First-principles data

Formula; Space group; Method; Remark; Result; expt.
BaPd2Au; R-3m; r2SCAN; -; "G 32.1 GPa; elastic modulus 86.1 GPa; negative ratio of transverse to axial strain 0.34; crystallographic density Dx 10.7 g/cm^3; K 90.7 GPa; universal anisotropy 0.37"; -
TiSe2; R-3m; r²SCAN+rVV10; -; calculated band-gap energy 0.0 eV; TiSe2 (1T, normal state (1x1x1), P-3m1): band gap = 0.07 eV (300 K, earlier equilibrium experiments)
YRu2RhB2; Cmmm; r2SCAN; -; mean ε2 over 800–2500 nm (interband only, no Drude term) 33; -
IrBi2; Pnnm; r²SCAN+rVV10; -; NN Ir–Bi separation 2.72 Å; -
ScMg6Ag; P-6m2; r2SCAN; -; mean ε2 over 800–2500 nm (interband only, no Drude term) 66; -
Lu(IO3)3; P21/c; r²SCAN shifted to the HSE06 gap; -; "direct absorption onset at α = 1 μm⁻¹ 5.24 eV; calculated blueshift of the absorption onset from the bandgap 0.05 eV; direct absorption onset at α = 10 μm⁻¹ 5.34 eV; coefficient of direct absorption for 589 nm light 0.00 per μm; theoretical maximum power conversion efficiency of a 0.5 μm thick solar cell from direct absorption 0.0 %"; -
Mg2Pd5InSi2; P4/mbm; r2SCAN; -; "NN Pd–Si separation 2.39 Å; NN Mg–Si separation 2.76 Å; NN Pd–In separation 2.78 Å"; -
LiAcBe2H8; P-3; r2SCAN; -; "in-plane electron effective mass m*ab 1.0 m0; effective electron mass in the c direction 2.3 m0"; -
Ti4Mn3Ga; Pmmm; r2SCAN; -; magnetization M 0.3 μB per atom; -
MgCd4S5; I-4; r²SCAN+rVV10 shifted to the HSE06 gap; -; "calculated blueshift of the absorption onset from the bandgap 0.02 eV; direct absorption onset at α = 10 μm⁻¹ 3.71 eV; coefficient of direct absorption for 589 nm light 0.00 per μm; theoretical maximum power conversion efficiency of a 0.5 μm thick solar cell from direct absorption 10.3 %"; -
Cs2CaMnBr6; P-3m1; r²SCAN+U+rVV10; -; electron band mass 11.00 m0; -
La2Y3ScTe6; C2/m; r²SCAN+rVV10; -; "ε2^inter(0.5 eV) 24; ε2^inter(0.75 eV) 9.2; ε2^inter(1 eV) 5.0; ε2^inter(1.25 eV) 3.5; ε2^inter(1.5 eV) 3.3; ε2^inter(2 eV) 3.3"; -
KNaNbOF5; P4/nmm; r2SCAN; -; "elastic stiffness constant C11 51.3 GPa; elastic stiffness constant C12 28.9 GPa; elastic stiffness constant C13 21.2 GPa; elastic stiffness constant C33 69.0 GPa; elastic stiffness constant C44 6.8 GPa; elastic stiffness constant C66 31.0 GPa"; -
Na3SrEu2Sb2As; Amm2; r²SCAN+rVV10; -; magnetization M 1.6 μB per atom; -
Rh2HfSi; Cmcm; r2SCAN; -; volume 15 A^3/atom; -
Zr6In5Ga; Immm; r2SCAN; -; "mean net atomic charge of Zr from Bader analysis 0.90 e; mean net atomic charge of In from Bader analysis -0.87 e; mean net atomic charge of Ga from Bader analysis -1.06 e"; -
Sr2CuZn3; Fmmm; r2SCAN; -; "strontium 4d density of states at the Fermi energy per eV per strontium atom 0.86; copper 3d density of states at the Fermi energy per eV per copper atom 0.069; zinc 3d density of states at the Fermi energy per eV per zinc atom 0.006"; -
Ca2GeI6; P-31m; r²SCAN with spin–orbit coupling; -; "spin-orbit-induced spin splitting in the valence band 0.00 meV; valence-band spin-splitting strength αv 0.00 eV Å; conduction-electron spin splitting 0.00 meV; conduction band spin splitting parameter αc 0.00 eV Å"; -
Ca3La2Ru2; C2/m; r2SCAN; -; "ε2^inter(3 eV) 11; ε2^inter(5 eV) 4.6"; -
Ti3RuIr2; P4/mmm; r2SCAN; -; "intensity reflection coefficient at 450 nm 54 %; intensity reflection coefficient at 550 nm 55 %; intensity reflection coefficient at 633 nm 51 %; intensity reflection coefficient at 650 nm 50 %"; -
Ca2MnCl6; Pnnm; r²SCAN+U+rVV10; -; mean local plus induced spin moment per Mn atom 5 Bohr magnetons; -
BaSr2S3; P-3m1; r²SCAN+rVV10; -; energy offset between the first and second valence bands 0.00 eV; -
CaLaPt2; Amm2; r2SCAN; metallic, and in good metals electrons carry most of the heat; "electronic part of the thermal conductivity at 300 K derived from the electrical resistivity via the W–F law 38 W/(m K); K/μ 2.73; vl 3.48 km s⁻¹; transverse speed of sound 1.73 km s⁻¹; average sound speed v_avg 1.94 km s⁻¹; Debye temperature TD 200 K; theoretical minimum κL 0.46 W/(m K)"; -
Sr7SnP6; Ibam; r²SCAN+rVV10; -; "G 20.0 GPa; elastic modulus 51.8 GPa; negative ratio of transverse to axial strain 0.29; crystallographic density Dx 3.48 g/cm^3; K 41.4 GPa; universal anisotropy 0.15"; -